Computed values

ScVO4 (scandium vanadate) (space group P2/c) by HSE => calculated energy gap 3.35 eV; vs observed: ScVO4 (I41/amd): optical gap = 3.49 eV (77 K, lowest band of the luminescence excitation spectrum)
diyttrium carbide electride (space group R-3m) by HSEsol => calculated energy gap 0.00 eV; vs observed: band gap = 0 eV (metallic, no gap)
GaAl3P2As2 (space group Amm2), at 2 GPa by HSE => calculated energy gap 1.89 eV
CsCaBr3 (caesium calcium bromide) (space group P4/mbm) by GW (G0W0@r2SCAN) => calculated energy gap 7.10 eV